First-principles data

HSE06 hybrid DFT gives SrMgAu2In2 (space group No. 164) a B0 of 55 GPa. DFT-LDA gives Rb2ZnSnTe4 (space group No. 121) a B0 of 23 GPa. SevenNet-l3i5 (machine-learned potential) gives YAg4In (space group F-43m) a B0 of 76 GPa. DFT (PBEsol) predicts that InB3P2As2 (space group No. 38) has a B0 of 106 GPa. DFT (PBEsol) predicts that Cs2SrCaBr6 (space group No. 225) has a B0 of 21 GPa. PET-OMat-S (machine-learned potential) gives BaAg2GeSSe3 (space group No. 1) a B0 of 31 GPa. DFT (PBEsol) gives Zn3Se2Te (space group Pmm2) a B0 of 59 GPa. MACE-MPA-0+D3(BJ) (machine-learned potential) gives SnGeAs2 (space group Cm) a B0 of 41 GPa. HSE06 hybrid DFT gives TiTaNbIr (space group No. 216) a B0 of 228 GPa. DFT (PBEsol) gives TiIn6 (space group No. 225) a B0 of 59 GPa. DFT (PBEsol) predicts that ZrVAg (space group No. 129) has a B0 of 126 GPa. DFT (PBEsol) predicts that Ta2VC3 (space group No. 123) has a B0 of 331 GPa. MACE-MPA-0 (machine-learned potential) predicts that Ba2Cu2HfSeS4 (space group C2/m) has a B0 of 51 GPa. DFT (PBEsol) predicts that Lu2Hf2O7 (space group C2/m) has a B0 of 116 GPa. r2SCAN meta-GGA gives LuSbS (space group I4/mmm) a B0 of 81 GPa. DFT (PBEsol) gives chalcopyrite MgSiP2 (space group No. 122) a B0 of 76 GPa. DFT (PBEsol) predicts that D022 TiAl3 has a B0 of 112 GPa. Experimentally, TiAl3 (I4/mmm) has a bulk modulus of 97 GPa (ultrasonic pulse echo). PET-OMAD-S+D3(BJ) (machine-learned potential) predicts that Pt2Br5ClI2 (space group Cm) has a B0 of 36 GPa. SevenNet-0 (machine-learned potential) gives AlPO2S2 (space group No. 1) a B0 of 22 GPa. PET-MAD-S 1.6+D3(BJ) (machine-learned potential) gives Al3P2As (space group No. 44) a B0 of 78 GPa. MACE-MPA-0 (machine-learned potential) predicts that LaAgSi (space group I-4m2) has a B0 of 73 GPa. DFT (PBEsol) predicts that YScCu2 (space group Fm-3m) has a B0 of 87 GPa. DFT (PBEsol) predicts that Sr2MgNSb (space group No. 123) has a B0 of 57 GPa. PBE0+SOC predicts that Cd2ScBiO6 (space group R3) has a B0 of 157 GPa. HSE06+D3(BJ) gives H2GaBr5 (space group No. 1) a B0 of 7 GPa. DFT (PBEsol) gives TiTaNbAl (space group No. 216) a B0 of 162 GPa. DFT (PBEsol) predicts that IrNiCu (space group No. 156) has a B0 of 248 GPa. PET-OMat-S (machine-learned potential) gives ScIrCoAl (space group F-43m) a B0 of 170 GPa. PET-OMat-S (machine-learned potential) gives Y2Hf3TiIr4 (space group No. 21) a B0 of 136 GPa. DFT (PBEsol) gives Cr4NiGaS8 (space group No. 216) a B0 of 96 GPa. PET-OMat-S (machine-learned potential) gives AuIrS2 (space group No. 166) a B0 of 113 GPa. PET-MAD-S 1.6 (machine-learned potential) predicts that ordered Al0.4Sc0.6N (space group No. 12) has a B0 of 210 GPa.